Computed values

scheelite LiGdF₄ by PBE0 → formation energy -3.89 eV per atom
cubic Laves phase GdRh₂ by r²SCAN → formation energy -0.72 eV per atom; vs expt.: formation enthalpy = -196.2 kJ/mol (powder, direct synthesis calorimetry)
tetragonal copper iron selenide CuFeSe₂ [P4̄2m] by r²SCAN → formation energy -0.39 eV per atom
B20 PtAl [P2₁3] by LDA → formation energy -1.08 eV per atom; vs expt.: formation enthalpy = -47.95 kcal/mol, or -1.04 eV/atom (298 K)
monoclinic sodium barium copper sulfide NaBa₂Cu₃S₅ [C2/m] by BLYP → formation energy -1.05 eV per atom
Heusler Ni₂VSn by r2SCAN+D3 → formation energy -0.15 eV per atom
D022 NbAl₃ by r2SCAN+rVV10 → formation energy -0.48 eV per atom
orthorhombic Cl1 K1 O4 [Pnma] by PBE → formation energy -0.64 eV per atom; vs expt.: formation enthalpy = -432.8 kJ/mol (298.15 K, evaluated thermochemical table)
cubic Laves phase HfZn₂ by rev-vdW-DF2 → formation energy -0.22 eV per atom
trigonal chromium nitride Cr₂N [P3̄1m] by vdW-DF2 → formation energy -0.30 eV per atom; vs expt.: formation enthalpy = -125.5 kJ/mol, or -0.4336 eV/atom (hexagonal, 298 K)
half-Heusler HfPdSn by PET-MAD (a learned potential that was trained on r2SCAN), at its own relaxed structure and not DFT's → formation energy -0.77 eV per atom
rhombohedral Bi₂Te₃ [R3̄m] by r²SCAN → formation energy -0.27 eV per atom; vs expt.: formation enthalpy = -77.4 kJ/mol (298 K)
orthorhombic barium ruthenium oxide Ba₄Ru₃O₁₀ [Cmce] by PBE0 → formation energy -2.02 eV per atom
CaCl2-type CaBr₂ [Pnnm], geometry: r2SCAN-rVV10 by RPA → formation energy -2.32 eV per atom; vs expt.: formation enthalpy = -2.359 eV/atom
hexagonal intermetallic LaOs₂ [P6₃/mmc] by revPBE+D3 → formation energy -0.02 eV per atom
cubic Tl₂O₃ by r2SCAN+D3 → formation energy -0.82 eV per atom; vs expt.: formation enthalpy = -390.4 kJ/mol (cubic, 298 K)